formula	symmetry	case	functional	remark	result	measured
gallium aluminum tungsten oxide (GaAlWO6)	No. 113	(100)-oriented surface, 6.9-Å-thick slab	PBE	-	average nearest-neighbor distance 1.838 angstrom; geometric slab thickness excluding atomic radii 6.728 angstrom; shortest nearest-neighbor distance 1.752 angstrom	-
AuAl intermetallic	No. 62	(001)-oriented surface, 6.3-Å-thick slab	PBEsol	-	WF 4.23 eV	-
zirconium tungsten carbide (Zr4WC5)	No. 166	zirconium-site hafnium (site 1 of 2), substitution level 1/16	PBE	-	substitution energy E_sub -0.08 eV	-
AlGa5P6	Cm	(010) surface, 11.7 Å film	revPBE+D3(BJ)	-	conduction band minimum below the vacuum level 4.13 eV	-
aluminum rhodium tantalum oxide (AlRhTa2O8)	No. 44	-	HSE06@PBE	-	computed band gap 2.81 eV	-
hcp Rh	No. 194	(0001)-oriented surface, 8.8-Å-thick slab	PBEsol	doubtful: the k-mesh, or the interpolation on it, may be too coarse	density of states within about 0.2 eV of the Fermi energy 1.924 states/eV per atom	-
titanium tin sulfide (TiSnS4)	No. 74	(110)-oriented surface, 10.2-Å-thick slab	MACE-MPA-0 (machine-learned potential)	-	surface energy per unit area 0.32 J/m²	-
FeCo2Pt3	P4/mmm	(110) surface, 5.6 Å film	PBEsol	-	average nearest-neighbor distance 2.597 angstrom; geometric slab thickness excluding atomic radii 3.734 angstrom; shortest nearest-neighbor distance 2.566 angstrom	-
PbZnSe2	R3m	-	PET-MAD-S 1.6+D3(BJ) (machine-learned potential)	-	wavenumber of the lowest-lying optical phonon at the Brillouin zone centre (negative if imaginary) 25.10 cm^-1	-
Cs3HF2	No. 71	(001)-oriented surface, 12.8-Å-thick slab	r2SCAN	-	surface energy per unit area 0.30 J/m²	-
molybdenum cobalt sulfide (Mo2CoS4)	No. 12	(001)-oriented surface, 10.8-Å-thick slab	PBE	-	WF 5.15 eV	-
rutile GeO2	P42/mnm	(001) surface, 5.8 Å film	r2SCAN	-	E_vac − E_VBM 8.61 eV	-
spinel MgIn2O4	Fd-3m	-	PBEsol	-	direction-averaged hole mass m_h (harmonic mean) 1.433 mₑ	-
Mg3Au intermetallic	No. 194	(0001)-oriented surface, 8.6-Å-thick slab	LDA+SOC	-	density of states within about 0.2 eV of the Fermi energy 0.401 states/eV per atom	-
scandium indium gallium nitride (Sc10InGaN12)	No. 12	-	PBE	-	density 4.809 g cm⁻³; average nearest-neighbor distance 2.232 angstrom; length of lattice vector a 11.09 angstrom; lattice parameter b 6.397 angstrom; c lattice constant 9.536 angstrom; lattice angle β of the conventional cell 125.0 deg	-
titanium niobium nitride (Ti2NbN3)	No. 139	(110)-oriented surface, 6.4-Å-thick slab	PBEsol	-	WF 2.96 eV	-
Co2NiSi6	I4/mmm	(100) surface, 5.6 Å film	PBEsol	-	average nearest-neighbor distance 2.283 angstrom; geometric slab thickness excluding atomic radii 3.766 angstrom; shortest nearest-neighbor distance 2.262 angstrom	-
Cu	Fm-3m	(110) surface, 14.2 Å film	PBE+D3	-	computed band gap 0.00 eV	bulk Cu (Fm-3m): band gap 0 eV (a metal, no gap)
magnesium cadmium zinc oxide (MgCdZn2O4)	No. 156	neutral native magnesium interstitial, supercell size: 32 atoms	HSE06@PBE	doubtful	computed widest DOS gap near the Fermi level E_F 1.375 eV	-
SiGe	No. 45	-	PBE	-	density of states within about 0.4 eV of the Fermi energy 0.151 states/eV per atom; mixing enthalpy (reference states: Si and Ge, both in space group Ia-3) 26.63 meV atom⁻¹	-
hexagonal ZnTe	No. 186	(10-10)-oriented surface, 15.1-Å-thick slab	RPBE+D3	-	computed smallest valence-to-conduction band gap at the same k-point 1.581 eV	ZnTe (P63mc): band gap 2.3 eV (nanostructure, micro-photoluminescence of single nanowires at room temperature)
yttrium scandium indium nitride (YSc2In2N5)	No. 12	(110)-oriented surface, 9.4-Å-thick slab	r2SCAN	-	E_vac − E_VBM 4.10 eV	-
Cd2SSe	No. 166	(11-20)-oriented surface, 4.0-Å-thick slab	PBE	-	computed smallest valence-to-conduction band gap at the same k-point 1.060 eV	-
Hf3SSe2Te3	No. 8	nanosheet, 2L	rev-vdW-DF2	-	density of states within about 0.2 eV of the Fermi energy 0.219 states/eV per atom	-
lithium gallium chloride (LiGaCl4)	No. 12	-	HSE06@PBE	-	computed band gap 4.53 eV	-
CoPdNi intermetallic	No. 156	(11-20)-oriented surface, 3.9-Å-thick slab	MACE-MPA-0 (machine-learned potential)	-	surface energy per unit area 1.85 J/m²	-
hafnium titanium iridium silicide (HfTiIr2Si4)	No. 6	neutral vacant silicon site (site 4 of 4), supercell size: 32 atoms	r2SCAN	-	average outward movement of the atoms coordinating the defect site -0.084 angstrom; maximum host-atom displacement 0.764 angstrom	-
Ga2Al2GeO8	C2/m	neutral Ge interstitial, 26-atom cell, from the pure elements	r2SCAN	-	E_form 5.25 eV	-
Ge2PBr	-	sheet	PBE	-	conduction band minimum below the vacuum level 4.33 eV	-
hafnium zirconium nitride (Hf3ZrN4)	No. 8	neutral hafnium antisite on the zirconium site, supercell size: 40 atoms, reference: pure elements	PET-OMat-S (machine-learned potential)	-	E_form 0.00 eV	-
B1 NaH	-	-	GW (G₀W₀@PBE)	-	computed band gap 6.12 eV	-
Ga5PAs4	No. 160	(11-20)-oriented surface, 4.0-Å-thick slab	PBEsol	-	computed band gap 1.56 eV	bulk Ga5PAs4 (alloy, F-43m): band gap 1.62 eV (300 K)